Simulation summary

At the r²SCAN+D3(BJ)-ATM level, C7H3ClN2O2 (P-1) shows a mean atomic volume of 12.3 Å³/atom. In the lab, it shows a volume of 12.91 Å³/atom (294 K, diffraction).
At the SCAN level, Ca2B2SiO7 (P-42_1m) (remark: doubtful) shows a directional harmonic mean hole mass ⟨1/mh*⟩⁻¹ of 3.570 m₀.
According to TASK, CsYHgSe3 (Cmcm) (-0.75% uniaxial strain along [010]) has a directional harmonic mean hole mass ⟨1/mh*⟩⁻¹ of 0.593 m₀.
According to SevenNet-0 (machine-learned potential), TiMoTaO6 (P-31c) has an elastic constant C44 of 63.22 GPa, a Hill-averaged Poisson ratio of 0.333, a vL (polycrystal) of 6.088 km/s, an aggregate shear-wave velocity VS of 3.044 km/s and an elastic-constant Debye temperature TD of 447.4 K.
According to r2SCAN, In5AlP5Sb (Pmm2) ([100] axis strained uniaxially by +2%) has a strain energy of 2.881 meV/atom and a uniaxial stress σ (positive in tension) of 1.772 GPa.
At the HSE06 level, NiMoCl6 (R-3) shows a wavenumber of the lowest-lying optical phonon at the Brillouin zone centre (negative if imaginary) of 103.8 cm⁻¹.
At the MACE-MPA-0 (machine-learned potential) level, BaHgBi (P63/mmc) shows an elastic constant C44 of 10.42 GPa, a Hill-averaged Poisson ratio of 0.418, a vL (polycrystal) of 1.956 km/s, an aggregate shear-wave velocity VS of 0.735 km/s and an elastic-constant Debye temperature TD of 74.44 K.
According to PBEsol, Ta2Mo5 (I4/mmm) has an elastic constant C33 of 448.8 GPa, an elastic constant C44 of 98.48 GPa, a Hill-averaged Poisson ratio of 0.310, a vL (polycrystal) of 5.731 km/s, an aggregate shear-wave velocity VS of 3.006 km/s and an elastic-constant Debye temperature TD of 398.0 K.
According to PET-MAD-S 1.6 (machine-learned potential), Cu2GaBSe4 (Ama2) has a wavenumber of the lowest-lying optical phonon at the Brillouin zone centre (negative if imaginary) of 50.24 cm⁻¹.
At the OFR2 level, Ag2CuAu9 (C2/m) ((100)-plane biaxial strain: +1.5%) shows a calculated bandgap energy of 0.00 eV.
At the PBEsol level, Zr2Sn (I4/mmm) shows a formation enthalpy of -0.55 eV per atom.
At the TPSS level, Hf2IrRhPd2Ga2 (P-4m2) (remark: doubtful: it includes the strain energy of another functional's geometry) shows a formation enthalpy of -0.79 eV per atom.
At the PBEsol level, Ni2AuAgIn2 (Amm2) shows an electronic DOS in a window of about ±0.2 eV centered on the Fermi energy of 0.469 states/eV per atom.
At the OFR2 level, C10H14MgN4O8 (P-1) (at 2 GPa) (remark: doubtful) shows an effective mass of electrons of 2.14 m₀.
At the PBEsol level, RbAsF4 (C2) shows an elastic-constant Debye temperature TD of 150.3 K.
At the G0W0+BSE level, Si2SO3 (C2) (C2 ordering, 54% unlike pairs) shows a lowest direct exciton binding energy of 1.279 eV, a photon energy of the first optically allowed exciton resonance of 6.849 eV and a real part of the complex refractive index at 589 nm with excitonic effects of 1.675.
According to LAK, SrSnSe3 (Pm-3m) has an electronic DOS in a window of about ±0.2 eV centered on the Fermi energy of 0.489 states/eV per atom.
According to HSE06, Mg3BN3 (P4/mmm) ([001] axis strained uniaxially by +0.5%) has a cell parameter a of 3.074 angstrom, a c of 7.899 angstrom, a density of 2.798 g cm⁻³, a mean nearest-neighbor separation of 1.752 angstrom, a shortest N nearest-neighbour distance of 1.339 angstrom and a maximum first-shell bond length around nitrogen of 2.173 angstrom. Experimentally, Mg3BN3 (tetragonal, high-pressure phase) has a density of 2.8 g/cm³ (calculated from lattice parameters).
At the WC level, La2Ni4CoSi3 (P-4m2) shows an electronic DOS in a window of about ±0.2 eV centered on the Fermi energy of 0.896 states/eV per atom, a spin polarisation in the vicinity of the Fermi level of -22.27 % and a largest atomic spin magnetic moment of 1.666 μ_B.
According to r²SCAN+D3(BJ), TaW2SnS8 (P3m1) ([11-20] axis strained uniaxially by +3%) has a mean transverse strain ε_trans of -0.621 %.
At the PBEsol level, MnZn3Te2Se2 (Cmm2) (cell parameters taken from MnNi3Te2Se2) shows a bulk modulus B of 84 GPa.
At the PET-OMAD-S (machine-learned potential) level, TeSeO4 (Ima2) ((100)-plane biaxial strain: -4.5%) shows a mean atomic volume of 14.2 Å³/atom. In experiments on unstrained TeSeO4 (P1), the volume is 15.14 Å³/atom (diffraction).
At the PBEsol level, CsTaCl6 (R-3) shows a mean atomic volume of 31.7 Å³/atom.
At the r2SCAN level, Y4AuAsSe2 (P2/m) shows an electronic DOS in a window of about ±0.4 eV centered on the Fermi energy of 0.536 states/eV per atom.
At the HSE06 level, AlB4N5 (I-4m2) shows a formation enthalpy of -1.18 eV per atom.
At the SCAN level, Kr (Fm-3m) ((111)-plane biaxial strain: +2%) shows a directional harmonic mean hole mass ⟨1/mh*⟩⁻¹ of 2.920 m₀.
At the PBEsol level, Lu2O3 (P-3m1) (cell parameters taken from Tb2O3) shows a calculated minimum direct band gap of 3.440 eV. In the lab, unstrained Lu2O3 (cubic, Ia-3) shows a band gap of 5.8 eV.
At the r2SCAN level, RuCu3Al5 (I-4m2) ([100] axis strained uniaxially by -2.4%) shows a c of 17.81 angstrom, a density of 5.132 g cm⁻³, a mean nearest-neighbor separation of 2.419 angstrom, a shortest Al nearest-neighbour distance of 2.393 angstrom, a maximum first-shell bond length around aluminum of 3.100 angstrom and a mean transverse strain ε_trans of 0.928 %.
According to HSE06, lakargiite (CaZrO3) has an onset energy of strong light absorption (abs. coeff. 10/μm) of 5.923 eV, a R(589 nm) of 11.28 %, an index of refraction n for 589 nm light of 2.012, an imaginary part of the refractive index at 589 nm of 0.000, an index of refraction n for 193 nm light of 2.800 and an imaginary part of the refractive index at 193 nm of 0.456. Measurements on it find a refractive index of 2.06 (orthorhombic perovskite, at 589 nm, greatest principal value).
At the LDA level, cubic LaAlO3 (Pm-3m) (-1% biaxial strain in the (001) plane) shows a strain energy of 3.151 meV/atom and a ⟨σ∥⟩ (tension positive) of -4.566 GPa.
At the HSE06 level, Cs2MgMnAg2S4 (C222) shows an onset energy of strong light absorption (abs. coeff. 10/μm) of 4.108 eV, a R(589 nm) of 12.95 %, an index of refraction n for 589 nm light of 2.124, an imaginary part of the refractive index at 589 nm of 0.000, an index of refraction n for 193 nm light of 2.019 and an imaginary part of the refractive index at 193 nm of 1.403.
According to v2-sregTM, Ta4Co3 (P6/mmm) has an electronic DOS in a window of about ±0.2 eV centered on the Fermi energy of 0.944 states/eV per atom.